Compound & Symmetry & System & Functional & Remark & Result & measured \\
\hline
L10 CoPt & No. 123 & - & DFT (r2SCAN) & - & density of states N(E) averaged over approximately E_F ± 0.4 eV 0.831 states/eV per atom; spin polarisation near the Fermi level -64.23 %; largest local magnetic moment (spin contribution) 2.170 μB & ordered moment = 1.7 μB (for Co, on a powder) \\
AsLi2S4Tl(100) surface & No. 121 & thickness t = 6.6 Å & PET-MAD-S 1.6 (machine-learned potential) & - & surface formation energy 0.26 J/m2 & - \\
Cs2LiSb & No. 63 & - & DFT (PBEsol) & doubtful & static dielectric constant κ 12.0 & - \\
CNP2Ti4(11-20) surface & No. 164 & thickness t = 6.3 Å & hybrid DFT (HSE06) & - & density of states N(E) averaged over approximately E_F ± 0.2 eV 0.329 states/eV per atom & - \\
AlCaPt(010) surface & No. 57 & thickness t = 15.1 Å & r2SCAN+SOC & - & density of states N(E) averaged over approximately E_F ± 0.2 eV 0.348 states/eV per atom & - \\
CaLa4Te5 & I4/mmm & - & DFT (PBEsol) & - & computed electronic band gap 0.00 eV & - \\
Co3GeU2 & No. 194 & - & AM05 & doubtful & cell volume per atom 13.9 Å3/atom & - \\
Ga2Rh2Y(100) surface & No. 129 & thickness t = 8.4 Å & DFT (LDA) & - & density of states N(E) averaged over approximately E_F ± 0.2 eV 0.479 states/eV per atom & - \\
perovskite HfS3Sr & - & strontium-site scandium, 1 of 8 replaced & hybrid DFT (HSE06) & doubtful: it includes the strain energy of another functional's geometry & ΔE_sub 1.54 eV & - \\
Fe6Sn & No. 12 & - & DFT (r2SCAN) & - & cell volume per atom 12.9 Å3/atom & - \\
Al4Ti2Y(100) surface & No. 139 & thickness t = 3.4 Å & BLYP & - & work function Φ 4.03 eV & - \\
ordered Cs0.5Rb1.5CdSn & No. 6 & neutral vacant tin site (8-fold site), 32-atom supercell & AM05 & - & computed largest gap near E_F 0.226 eV; computed electronic gap between occupied and empty levels 0.000 eV & - \\
Ga2PdSr(11-20) surface & No. 166 & thickness t = 6.5 Å & DFT (PBEsol) & - & work function Φ 3.71 eV & - \\
GaIr6Mo & No. 123 & - & hybrid DFT (HSE06) & - & computed electronic band gap 0.00 eV & - \\
As2Au3La & No. 2 & - & hybrid DFT (HSE06) & - & computed electronic band gap 0.00 eV & - \\
BaPdO3 & C2/m & (100) surface, 14.6 Å film & DFT (PBEsol) & - & electron affinity (EA) 2.44 eV & - \\
CuInMgPt & No. 216 & copper-site palladium, 1 of 8 replaced & WC & - & density of states N(E) averaged over approximately E_F ± 0.4 eV 0.317 states/eV per atom & - \\
ordered In0.375Ga0.625Se0.75S0.25 & No. 156 & neutral sulfur antisite on the indium site (site 1 of 3), 48-atom supercell, elemental reference states & HSE06+D3(BJ) & doubtful: it includes the strain energy of another functional's geometry & E_form 2.66 eV & - \\
AlAs2Ga2Sb & No. 6 & neutral vacant gallium site (site 4 of 4), 24-atom supercell & DFT (PBEsol) & - & computed electronic gap between occupied and empty levels 0.000 eV & - \\
Al2Ga4N5P & No. 146 & nitrogen-site oxygen (site 3 of 3), 1 of 10 replaced & N12-SX & - & computed largest gap near E_F 1.507 eV; computed electronic gap between occupied and empty levels 0.481 eV; net spin magnetisation per cell 0.996 μB; largest local magnetic moment (spin contribution) 0.133 μB & - \\
ordered In0.5Ga0.25Al0.25P & No. 7 & - & DFT (r2SCAN) & - & unit-cell edge length a 6.979 Å; b-axis lattice constant 8.038 Å; lattice parameter c 6.954 Å & - \\
CoNiCu4 & R-3m & (11-20) surface, 5.7 Å film & DFT (PBEsol) & - & work function Φ 4.82 eV & - \\
KLiS(100) surface & No. 129 & thickness t = 8.5 Å & DFT (LDA) & doubtful: it includes the strain energy of another functional's geometry & surface formation energy 0.61 J/m2 & - \\
Cu2HfSe3 & No. 11 & - & r2SCAN+D3(BJ) & - & unit-cell edge length a 6.989 Å; b-axis lattice constant 3.745 Å; lattice parameter c 9.937 Å & - \\